At the HSE12 level, rhombohedral MgZnO₂ in R3̄m shows a theoretical lowest direct bandgap of 5.353 eV. As measured, MgZnO2 (alloy, P63mc) has a band gap of 4.5 eV (film).
At the LDA level, cubic nitrogen dioxide in Im3̄ (at p = 3 GPa) shows a theoretical lowest direct bandgap of 2.699 eV.